{"compound": "BaLaCuS3", "space_group": "Pnma", "method": "r2SCAN+rVV10", "cell volume per atom [Å³ per atom]": 23.4}
{"compound": "Cu16Zn8Sn7RuS32", "space_group": "Cm, no. 8", "method": "r2SCANh", "cell volume per atom [Å³ per atom]": 19.6}
{"compound": "N3SeS4Cl5", "space_group": "P2_1/c, no. 14", "experiment": "volume 23.00 Å³/atom (diffraction)", "method": "r2SCAN+rVV10", "cell volume per atom [Å³ per atom]": 22.4}
{"compound": "WO3", "space_group": "Pnma, no. 62", "experiment": "WO3 (P21/c): volume 13.24 Å³/atom (diffraction)", "method": "DFT-HSE06", "cell volume per atom [Å³ per atom]": 13.8}
{"compound": "rock-salt PbTe", "space_group": "Fm-3m", "experiment": "volume 33.61 Å³/atom (298 K, diffraction)", "method": "r2SCAN+rVV10", "cell volume per atom [Å³ per atom]": 34.3}
{"compound": "TiMn6Sn6", "space_group": "P6/mmm, no. 191", "method": "DFT-r2SCAN", "cell volume per atom [Å³ per atom]": 18.6}
{"compound": "Mo3Al2N", "space_group": "P4_132, no. 213", "method": "DFT-r2SCAN", "cell volume per atom [Å³ per atom]": 13.2}
{"compound": "KPtAs", "space_group": "P6_3/mmc, no. 194", "method": "DFT-r2SCAN", "cell volume per atom [Å³ per atom]": 26.0}
{"compound": "Hf6Al2N", "space_group": "Fm-3m, no. 225", "method": "DFT-PBEsol", "cell volume per atom [Å³ per atom]": 18.2}
{"compound": "Cs2PdBi2", "space_group": "Cmcm, no. 63", "method": "r2SCAN+rVV10", "cell volume per atom [Å³ per atom]": 39.9}
{"compound": "Ca4ZrN4", "space_group": "P-1, no. 2", "method": "DFT-r2SCAN", "cell volume per atom [Å³ per atom]": 17.0}
{"compound": "BaLaZnRuO6", "space_group": "P1, no. 1", "method": "DFT-r2SCAN", "cell volume per atom [Å³ per atom]": 12.8}